Computed values

[r²SCAN+rVV10] zinc-blende SiGe (F-43m): volume = 21 Å³ per atom
[r2SCAN] H₆HgSr₂ (I4/mmm): volume = 13 Å³ per atom
[GFN1-xTB (tight binding)] ordered Ge₀.₃₇₅Si₀.₆₂₅ (Cmm2), -1.6% uniaxial strain along [010]: volume = 23 Å³ per atom
[PET-OMat-S (machine-learned potential)] AgRhSi₂ (Pmn2₁), at 6 GPa: volume = 15 Å³ per atom
[LDA] Pt4GeSi3 (Pm), -1.2% biaxial strain in the (100) plane: volume = 15 Å³ per atom
[PBEsol] HfN (P6₃/mmc), +1% biaxial strain in the (0001) plane: volume = 12 Å³ per atom; vs measured: unstrained HfN (Fm-3m): volume 11.53 Å³/atom (diffraction)
[PBE] CSi₃ (R3m): volume = 15 Å³ per atom
[PBEsol] C₄Ta₃W (R3̄m): volume = 11 Å³ per atom
[PET-OMAD-S (machine-learned potential)] MgP₂Ru (R3m), at 4 GPa: volume = 19 Å³ per atom
[PET-MAD-S 1.6 (machine-learned potential)] Ga₅InN₆ (P3m1): volume = 12 Å³ per atom
[PBE] ordered GeS₀.₅Te₀.₅ (Cm), -2.4% uniaxial strain along [100]: volume = 24 Å³ per atom
[PBE] BGa₆Si₂ (P6̄2m): volume = 17 Å³ per atom
[PBE+D3(BJ)] SnPtS4 (C2/m), +1% biaxial strain in the (100) plane: volume = 21 Å³ per atom
[PET-OMAD-S (machine-learned potential)] AsB₃NP (P3m1): volume = 10 Å³ per atom
[rev-vdW-DF2] Ge₂MgSe₅Sn (P3m1): volume = 24 Å³ per atom
[PET-OMat-S (machine-learned potential)] CoSi₄Ti₂Zr (Pmm2): volume = 15 Å³ per atom